Formula; Space group; System; Method; Result; measured
PbTe; P63/mmc; temperature: 600, bands: hse06, doping: 20; Boltzmann transport at a constant relaxation time (r²SCAN's bands fitted to HSE06's, with spin-orbit coupling); "Seebeck coefficient with 10²⁰ electrons per cm³ at 600 K from the bands alone -127 μV/K; conductivity mass with 10²⁰ electrons per cm³ at 600 K 0.22 mₑ; complexity factor with 10²⁰ electrons per cm³ at 600 K 4.4; peak power factor with electrons at 600 K for 10 fs 29.9 μW/(cm K²); peak power factor with electrons at 600 K for 10 fs along the best axis 31.8 μW/(cm K²); ratio of the best axis's peak power factor with electrons at 600 K to the worst axis's at that doping 1.2"; -
NaYSe2; R-3m; -; r²SCAN+rVV10; formation energy -2.0 eV per atom; -
elpasolite-type K2NaGaF6; -; -; HSE06; computed least direct gap 8.71 eV; -
BiTh2N2; I4/mmm; -; r2SCAN; magnetic moment 0.0 μB per atom; -
MgTeO4; P2/c; -; HSE06; "computed least direct gap 3.91 eV; density 5.44 g/cm³; energy above competing phases -50 meV/atom"; -
PdGa5; I4/mcm; -; r²SCAN+rVV10; volume 17 Å³ per atom; volume = 17.33 Å³/atom (diffraction)
Pd2Cu2Zn3Sn; R-3m; -; r²SCAN+rVV10; "width of the hyperbolic range of photon energy 0.00 eV; chroma C* 18; lightness L* 78; redness a* 13; yellowness b* 13; least plasma energy over polarisations 7.76 eV"; -
In2Se2S; Cc; -; r²SCAN+rVV10; magnetic moment 0.0 μB per atom; -